Simulation summary

Compound & Space group & Theory & Remark & Result & expt. \\
\hline
Eu3ReO6(BO3) & P63 & r2SCAN meta-GGA & - & unsigned on-site spin magnetic moment (Eu, w/ SOC) 6.16 Bohr magnetons; total spin moment (SOC included) 18.92 μB per formula unit & - \\
K$_{2}$NiCl$_{4}$ & I4/mmm & r²SCAN+U+rVV10 & - & net magnetization 0.00 Bohr magnetons per atom & - \\
Na3Y2USe6 & C2/m, #12 & r²SCAN+rVV10 & - & valence-band effective DOS at 300 K 7.1e+20 cm⁻³; splitting between the top valence band and the next same-spin band 0.00 eV; depth of the opposite-spin valence-band top below the VBM 2.07 eV & - \\
C10H28Cl4N4O4 & P-1 & r²SCAN + SOC & - & valence-band spin splitting 0.00 meV; α (VB spin splitting) 0.00 eV Å; spin-splitting energy ΔE (CB) 0.00 meV; linear spin-splitting coefficient of the conduction band 0.00 eV Å & - \\
LuMnSi & Pnma & r2SCAN meta-GGA & - & atomic volume 17.9 Å³ per atom & volume 17.65 Å³/atom (diffraction) \\
TaNb$_{6}$Bi & Pm$\bar{3}$ & r2SCAN meta-GGA & - & K$_{0}$ 173 GPa & - \\
RbPrSe$_{2}$ & R$\bar{3}$m & HSE06 hybrid DFT & 4f levels left out & theoretical band-gap energy 2.65 eV & - \\
YNi$_{2}$Al$_{2}$ & I4/mmm & r2SCAN meta-GGA & - & volume-normalised absorption cross-section of a small spherical particle in water over 400–700 nm 25 μm²/μm³; volume-normalised absorption cross-section of a small spherical particle in water over 700–1350 nm 5.8 μm²/μm³ & - \\